Calculated properties

WC run on AgCd2GaS4 (space group I-42m) finished: theoretical minimum direct energy gap = 0.856 eV; vs experimental value: AgCd2GaS4 (Pmn21): band gap = 2.15 eV (300 K)
r2SCAN meta-GGA run on Ti4AgInN2 (space group P-6m2) finished: volume = 13.9 Å3/atom